DFT results

formula & space group & system & functional & theoretical E$_{g}$ [eV] & observed \\
\hline
Sr$_{4}$Sn$_{3}$O$_{10}$ & I4/mmm, no. 139 & - & HSE06 & 3.55 & - \\
ilmenite-type zinc metastannate & - & +1.5% shear strain between [11-20] and [0001] & HSE06 & 3.29 & unstrained ZnSnO3 (R-3): optical gap = 3.7 eV (at an unstated temperature, by optical absorption) \\
VFe$_{4}$AlSi$_{2}$ & R3m, no. 160 & -1.6% uniaxial strain along [0001] & r2SCAN & 0.00 & - \\
Bi$_{2}$S$_{3}$O$_{10}$ & C2/c, no. 15 & on the lattice of Bi2Se3O10 & HSE06 & 4.81 & - \\